Simulation summary

Within PBEsol, ordered LuTe₀.₅S₀.₅ (R3m) is found to have a bulk modulus of 90 GPa.

Within r2SCAN, Cr₃Cu₇ (C2/m) (remark: not the ground state) is found to have a net magnetic moment of 0.4 μB per atom.

Within PBEsol, Pd₂ZrPb₃ (Fmm2) is found to have a formation energy of -0.2 eV per atom.

ordered In₀.₃₇₅Al₀.₆₂₅P₀.₇₅As₀.₂₅ (R3m) (lattice parameters set to In₃Ga₅P₆As₂ values) was studied in HSE06, where its theoretical band gap equals 1.3 eV.

1T-palladium diselenide was studied in vdW-DF2, where its bulk modulus equals 47 GPa.

monoclinic copper germanium sulfide ((100)-plane biaxial strain: -2%) was studied in PBEsol, where its theoretical band gap equals 0.3 eV. When unstrained Cu2GeS3 (Cc) is measured, the band gap is 1.59 eV (exciton photoluminescence).

HfGeO4 (I41/a) was studied in HSE06, where its lattice constant a equals 4.837 Å, its lattice constant c equals 10.45 Å and its density equals 8.559 g/cm³. In the lab, HfGeO4 (I41/a) shows a = 4.849 Å (scheelite, X-ray diffraction).

Within rev-vdW-DF2, Nb2Se (P4/nmm) (+2% biaxial strain in the (001) plane) is found to have a density of states within about 0.2 eV of the Fermi level of 0.601 states/eV per atom.

Within PBEsol, V₁₁Fe (Immm) is found to have a density of states within about 0.4 eV of the Fermi level of 1.331 states/eV per atom, a shear modulus (Hill average) of 45.42 GPa, a Young's modulus (Hill average) of 127.0 GPa, a Poisson's ratio (Hill average) of 0.398, a longitudinal speed of sound in a polycrystal of 6.292 km/s and a transverse speed of sound in a polycrystal of 2.590 km/s.

Within PBEsol, Fe6GaGe (P-6m2) is found to have a density of states within about 0.2 eV of the Fermi level of 0.650 states/eV per atom, a spin polarisation near the Fermi level of -17.08 % and a largest spin moment on one atom of 2.120 μB.

Within r2SCAN, ordered Ba₂AuAs₀.₅P₀.₅ (P2/m) is found to have a shear modulus (Hill average) of 14.84 GPa, a Young's modulus (Hill average) of 37.72 GPa, a Poisson's ratio (Hill average) of 0.271, a longitudinal speed of sound in a polycrystal of 2.845 km/s and a transverse speed of sound in a polycrystal of 1.595 km/s.

ordered Sn₀.₁₂₅Ge₀.₈₇₅ (P4̄m2) was studied in r2SCAN, where its volume equals 24 Å³ per atom.

Within PBEsol, Hf₆Ga₂Si (P4/mmm) is found to have a formation energy of 0.0 eV per atom.

ZrZnPbAl (Pmmm) was studied in HSE06, where its formation energy equals -0.2 eV per atom.

Within r2SCAN, Pb₃Si₂C₃ (Fmm2) is found to have a formation energy of 0.7 eV per atom.

C₁₈H₈N₄Te₂ (C2/m) was studied in BEEF-vdW, where its density of states within about 0.4 eV of the Fermi level equals 0.143 states/eV per atom.